At the MS-PBEl level, PdInAgCu (space group P4mm) shows an average volume per atom of 16.2 Å^3/atom.

According to r2SCAN+D3(BJ), Cs₂NaAlCl₆ (space group Fm-3m, #225) (remark: without LO-TO splitting) has a top zone-centre optical mode of 333 1/cm.

According to LDA, Sc₂CuAgSe₄ (space group Cm, #8) has an average volume per atom of 20.5 Å^3/atom.

At the EAM (force field) level, Ta₂NiAl₃ (space group P6₃/mmc, #194) (remark: doubtful: it relaxed to a cell whose proportions differ from the given one's by over 8%) shows a C44 of 29.17 GPa, a Poisson's ratio from the Hill-averaged bulk and shear moduli of 0.374, a longitudinal acoustic velocity (polycrystalline average) of 4.403 km/s, a transverse acoustic velocity vT in polycrystalline form of 1.974 km/s and a ΘD (elastic) of 263.3 K.

According to r2SCAN, ordered AlP₀.₈As₀.₂ (space group I-4m2, #119) (-3.6% uniaxial strain parallel to [100]) has a cell parameter along the c axis of 28.01 angstrom, a volumetric mass density of 2.699 g/cm^3, a nearest-neighbor distance averaged over all atoms of 2.358 angstrom, a shortest As–neighbor distance in the first coordination shell of 2.409 angstrom, a distance from As to its farthest first-shell neighbor of 2.427 angstrom and an average transverse strain of 0.867 %.

According to rVV10, Hf₂PtS₄Se₂ (space group C2/m, #12) has a min. optical phonon freq. at Γ (imag. as negative) of 33.12 1/cm.

According to PBEsol, Sc2Se3 (space group P21/m) (remark: doubtful) has a me* of 0.68 m₀.

At the r2SCAN level, NaLiBeS₂ (space group Ima2, #46) shows a maximum zone-centre phonon frequency ω_max of the modelled cell of 606.2 1/cm.

According to PBEsol, Ga₂Al₂AsSb₃ (space group P3m1, #156) has a C33 of 120.0 GPa, a C44 of 24.46 GPa, a Poisson's ratio from the Hill-averaged bulk and shear moduli of 0.270, an empirically predicted hardness HV of 4.527 GPa, a longitudinal acoustic velocity (polycrystalline average) of 4.453 km/s and a transverse acoustic velocity vT in polycrystalline form of 2.499 km/s.

According to LDA+U, AgFe2IO6 (space group R3) has a computed band gap Eg of 1.72 eV.

According to PBEsol, TaIr₂Ga (space group P4/mmm, #123) has a cell parameter a of 2.881 angstrom, a cell parameter along the c axis of 7.056 angstrom, a volumetric mass density of 18.00 g/cm^3 and a nearest-neighbor distance averaged over all atoms of 2.656 angstrom.

Experimentally, AlN (P63mc) has an electronic permittivity of 4.6 and a refractive index of 2.15 (infrared). According to AM05, B1 AlN has an average ε∞ of 5.156, an orientationally averaged refractive index in the long-wavelength limit of 2.271 and a linear birefringence (e-ray index minus o-ray index) of 0.000.

At the r2SCAN+D3(BJ) level, SeOCl2 (space group P21/m) shows a min. optical phonon freq. at Γ (imag. as negative) of 35.83 1/cm.

At the HSEsol level, Ag₃Sb₁₁ (space group Cm, #8) shows a computed smallest valence-to-conduction band gap at the same k-point of 0.949 eV and a harmonic mean of the directional hole effective masses of 0.544 m₀.

At the LDA level, Pt₈Cu (space group I4/mmm, #139) shows an average volume per atom of 14.5 Å^3/atom.

According to PBEsol, NaLi₂Zr₃Rh₃Sn₃ (space group Imm2, #44) has a bulk modulus B of 131 GPa.

At the r2SCAN level, AgCu₃Al₄ (space group Cmmm, #65) shows a ΔHf of -0.11 eV atom⁻¹.

At the HSE06 level, Sr4Br3Cl5 (space group Pm) (+1.8% shear strain between [100] and [010]) shows a computed band gap Eg of 6.17 eV.

According to r2SCAN, Ca₄Zr₃PbO₁₂ (space group Im-3m, #229) has an average volume per atom of 14.1 Å^3/atom.

According to rVV10, PdTeO3 (space group P21/m) has a bulk modulus B of 44 GPa.

At the DD-PBE0 level, C₄F₁₂P₂ (space group P-1, #2) (at a pressure of 1 GPa) shows a computed smallest valence-to-conduction band gap at the same k-point of 7.410 eV.

According to r2SCAN+SOC, Cd₃HgBi₄As₄ (space group P3m1, #156) has an average volume per atom of 26.8 Å^3/atom.

Experiment gives Pd (Fm-3m) a volume of 14.75 Å³/atom (diffraction). At the EAM (force field) level, hcp Pd (space group P6₃/mmc, #194) shows an average volume per atom of 14.8 Å^3/atom.

According to r2SCAN, BaSrMgB2O6 (space group Cm) has a computed band gap Eg of 5.43 eV.

At the MACE-MPA-0 (machine-learned potential) level, AlScZr₂ (space group P4mm, #99) shows an average volume per atom of 21.5 Å^3/atom.

At the LDA level, Hf₂SnS₃Se₃ (space group P3m1, #156) ((0001)-plane biaxial strain: +1.5%) shows an average volume per atom of 22.7 Å^3/atom.

According to PBEsol, In₃Ga₂P₂Sb₃ (space group C2, #5) has a min. optical phonon freq. at Γ (imag. as negative) of 56.95 1/cm.

According to PBEsol, CsBi₂F₇ (space group Cmmm, #65) has a bulk modulus B of 50 GPa.

According to HSE06, CaAg2GeS4 (space group I222) (+0.75% uniaxial strain along [100]) has a computed smallest valence-to-conduction band gap at the same k-point of 1.730 eV.

According to WC, MgCdSeTe (space group R3m, #160) has a computed band gap Eg of 0.96 eV.

At the rVV10 level, Sn4GeS4Se6 (space group P3m1) shows a min. optical phonon freq. at Γ (imag. as negative) of 13.34 1/cm.

According to LDA, LiIrO2 (space group P-3m1) has an average volume per atom of 10.0 Å^3/atom.